When monoclinic barium bismuthate [C2/m] is calculated with vdW-DF2, the V/N is 18.4 Å^3/atom. Experimentally, it has a volume of 16.35 Å³/atom (diffraction).
We ran DFT-PBE on Na2SeO [P-6m2] (at 2.5 GPa) and found that its V/N is 18.2 Å^3/atom.
We ran DFT-PBE on Fe [I4/mmm] and found that its V/N is 10.8 Å^3/atom. Experimentally, Fe (Im-3m) has a volume of 11.64 Å³/atom (10 K, diffraction).
When B2 nickel monosilicide is calculated with DFT-PBEsol, the V/N is 11.1 Å^3/atom. Experimentally, NiSi (Pnma) has a volume of 12.15 Å³/atom (diffraction).
When Cr3Si-type Mo₃Pt (biaxially strained by -1% in the (111) plane) is calculated with DFT-PBE, the V/N is 15.6 Å^3/atom. Measurements on unstrained Mo3Pt (Pm-3n) find a volume of 15.50 Å³/atom (diffraction).
We ran MACE-MPA-0 (machine-learned potential) on Na2H2OTe [Pm] and found that its V/N is 18.7 Å^3/atom.
We ran MACE-MPA-0 (machine-learned potential) on Co₃Ge₂SiTi₃ [P6̄] (ε_[11̄00] = +3.6%, uniaxial) and found that its V/N is 13.7 Å^3/atom.
We ran PET-OMat-S (machine-learned potential) on ilmenite-type magnesium metasilicate (biaxially strained by -3% in the (0001) plane) and found that its V/N is 8.6 Å^3/atom. When unstrained MgSiO3 (R-3) is measured, the volume is 8.75 Å³/atom (diffraction).
When Sr2TiSnO6 [Pmm2] is calculated with DFT-PBEsol, the V/N is 12.7 Å^3/atom.
When ordered Al₀.₈Ga₀.₂P₀.₈Sb₀.₂ [Cm] (biaxially strained by -1.5% in the (001) plane) is calculated with PET-OMAD-S (machine-learned potential), the V/N is 21.5 Å^3/atom.
We ran vdW-DF-C09 on AsHg₂I [R3m] and found that its V/N is 30.8 Å^3/atom.
We ran DFT-PBEsol on Cu₆S₄SeTe [P3m1] and found that its V/N is 18.5 Å^3/atom.